Simulation summary

According to r2SCAN meta-GGA, a neutral missing Ni atom (VNi) in Ni$_2$Gd (space group No. 227) has a change in total cell magnetization due to one vacancy of 0.35 Bohr magnetons. At the r2SCAN meta-GGA level, W$_2$Ba$_2$N$_5$ (space group No. 14) shows a ρ of 7.08 g/cm^3, a decomposition energy ΔE$_d$ (compound minus competing phases) of 14 meV atom⁻¹, a cohesive energy of 5.79 eV/atom and a total density of states (TDOS) at E$_F$ of 0.33 per eV per atom. According to the study of a defect (r2SCAN+rVV10, against HSE06's band edges), interstitial Ag in In2AsP (space group P-4m2) has an E$_f$(defect) at E$_F$ = (E$_V$ + E$_C$)/2 for the most favorable chemical potentials of 1.11 eV and a ΔE$_f$ of the interstitial (E$_F$ at mid-gap, μ of the pure element) of 1.11 eV. According to r2SCAN+rVV10, Cd24ZnBe7Se32 (space group P-43m) has a net spin moment of 0.00 μB per atom. According to r2SCAN meta-GGA, Cu6MgS6 (space group R-3m) has a mean atomic volume of 16.5 Å³/atom. According to RPA, on RPBE's structures, the (0 1 0) surface plane of Ti$_3$Sc$_2$Si$_4$ (space group No. 62) (sites: 2) has a ΔE$_{ads}$ of CO at the RPA level of -1.51 eV. At the r2SCAN meta-GGA level, Ru$_3$YSi$_2$ (space group No. 191) shows a ρ of 7.77 g/cm^3, a decomposition energy ΔE$_d$ (compound minus competing phases) of 113 meV atom⁻¹, a cohesive energy of 6.09 eV/atom and a total density of states (TDOS) at E$_F$ of 0.59 per eV per atom. According to GGA-PBEsol, Ga$_8$TlPd$_{16}$Zr$_7$ (space group No. 225) has a ρ of 9.94 g/cm^3, a decomposition energy ΔE$_d$ (compound minus competing phases) of 90 meV atom⁻¹ and a total density of states (TDOS) at E$_F$ of 0.63 per eV per atom. According to r2SCAN meta-GGA, Sn$_7$Ti$_3$O$_{20}$ (space group No. 65) has a formation energy of -2.29 eV/atom. At the r2SCAN meta-GGA level, the (0 1 1) surface plane of Au$_3$Ca$_2$ (space group No. 71) shows a specific surface energy of 0.77 J/m2. At the r2SCAN meta-GGA level, CuAu-ordered GaInSb$_2$ shows a bulk modulus B$_0$ of 48 GPa. According to r2SCAN meta-GGA, the (10$\bar{1}$1) surface plane of black dioptase (copper metasilicate) (space group No. 148) has an adsorption energy of the undissociated CH$_4$ molecule with the r²SCAN meta-GGA of -0.27 eV. According to r2SCAN meta-GGA, the (1 1 0) surface plane of zirconium molybdate (space group No. 31) has a specific surface energy of 0.56 J/m2. At the r2SCANh level, AlIn$_2$N$_3$ (space group No. 36) shows a mean atomic volume of 13.5 Å³/atom. According to r2SCAN meta-GGA, Y$_3$BBr$_3$ (space group No. 214) has a ρ of 4.85 g/cm^3, a decomposition energy ΔE$_d$ (compound minus competing phases) of -36 meV atom⁻¹, a cohesive energy of 4.72 eV/atom and a total density of states (TDOS) at E$_F$ of 0.30 per eV per atom. At the r2SCAN+rVV10 level, Mg$_2$BaLi$_2$Ge$_2$ (space group No. 166) shows a mean atomic volume of 22.6 Å³/atom. As measured, it has a volume of 22.88 Å³/atom (298 K, diffraction). According to r2SCAN, against HSE06's band edges, substitutional Sb on the Si site (SbSi) in Zn$_2$GeSiP$_4$ (space group No. 82) has a donor ionisation energy (E$_C$ − E$_D$) of 0.23 eV and a depth ΔE of the deepest defect level from the closer of E$_c$ and E$_v$ of 0.23 eV. At the r2SCAN meta-GGA level, Sc$_2$Sr$_3$O$_6$ (space group No. 139) shows a mean atomic volume of 15.0 Å³/atom. At the r2SCAN+rVV10 level, InGa3Se4 (space group P3m1) shows a G of 18 GPa and a tensile modulus of 46 GPa. At the r2SCAN meta-GGA level, InLiGe$_2$O$_6$ (space group No. 15) shows a net spin moment of 0.00 μB per atom. According to HSE06+D3, enargite-type Cu$_3$SbS$_4$ has a mean atomic volume of 18.8 Å³/atom. In experiments on Cu3SbS4 (I-42m), the volume is 19.49 Å³/atom (diffraction). According to r2SCAN+rVV10, the (1 1 1) surface plane of alpha-lithia has a semi-local DFT ionization potential (IP) of 4.13 eV and an EA (semi-local DFT) of -1.57 eV. At the r2SCAN+rVV10 level, the (0 1 0) surface plane of CdLuCsTe$_3$ (space group No. 63) shows an ionization potential (IP) of 2.72 eV. According to r2SCAN meta-GGA, Ga$_3$Sr$_3$Ge$_2$SbO$_{14}$ (space group No. 150) has a ρ of 5.13 g/cm^3, a decomposition energy ΔE$_d$ (compound minus competing phases) of -37 meV atom⁻¹ and a cohesive energy of 5.16 eV/atom.